Computed values

## (100)-oriented SrIrNiSb₂ surface (P4/nmm), 9.1 Å film
DFT (PBEsol) results
work function: 4.03 eV

## (110)-oriented AgInSn₂ surface (P4/mmm), 11.7 Å film
optB88-vdW results
calculated band gap: 0.00 eV

## La₂RhPdGe₄ (Amm2)
MACE-MPA-0 (machine-learned potential) results
formation energy: -0.86 eV/atom

## ZnGa₃Al₁₂ (P4/mmm), V_{Al}⁰ center (site 1 of 5), 32-atom cell
HSE06 hybrid DFT results
density of states within about 0.4 eV of the Fermi level: 0.347 states/eV per atom

## ordered Cd₀.₈₇₅Hg₀.₁₂₅Se₀.₈₇₅Te₀.₁₂₅ (Cm), V_{Se}⁰ center (site 5 of 7), 32-atom cell, from the pure elements
DFT (PBEsol) results
formation energy: 2.69 eV

## Mg4Sn3Ge3O16 (P3m1)
DFT-LDA results
calculated widest gap near the Fermi level: 2.317 eV
calculated gap between filled and empty levels: 2.317 eV

## Ag₂HgSiS₃Se (Cm)
r2SCAN meta-GGA results
hole mass (harmonic mean over directions): 0.960 m_e

## PdAuSn (I4mm)
OFR2 results
remark: doubtful: it includes the strain energy of another functional's geometry
formation energy: -0.26 eV/atom

## Cd₂OSe (Cmc2₁)
HSE06 hybrid DFT results
remark: doubtful: it includes the strain energy of another functional's geometry
formation energy: -0.80 eV/atom

## ZrTi2Ni4Si4 (Immm)
BEEF-vdW results
density of states within about 0.4 eV of the Fermi level: 0.532 states/eV per atom

## RhCuSe4 (P2/m), Mn substituting for Cu, 1 in 4
PBEsol+DMFT results
largest lasting moment of a d shell in the paramagnet: 3.471 μB
largest instantaneous moment of a d shell: 3.656 μB

## HfZrSe3Te (C2/m), sheet, 3 layers
HSE06+D3 results
calculated band gap: 0.50 eV

## Ca₂YAu₃ (Cmmm)
PET-OMAD-S (machine-learned potential) results
bulk modulus: 63 GPa

## niobium oxide dibromide (P-1)
r2SCAN+D3(BJ) results
volume: 22.9 Å³/atom

## Cu₄Hg₂SnPbSe₈ (Imm2)
optB88-vdW results
density of states within about 0.4 eV of the Fermi level: 0.405 states/eV per atom

## epsilon-gallium selenide, Hf_{Ga} center (site 1 of 2), 1 in 16
TM results
calculated widest gap near the Fermi level: 0.790 eV
calculated gap between filled and empty levels: 0.000 eV
lab value: undoped GaSe (hexagonal layered, P-6m2): band gap = 2.01 eV (300 K, photoluminescence)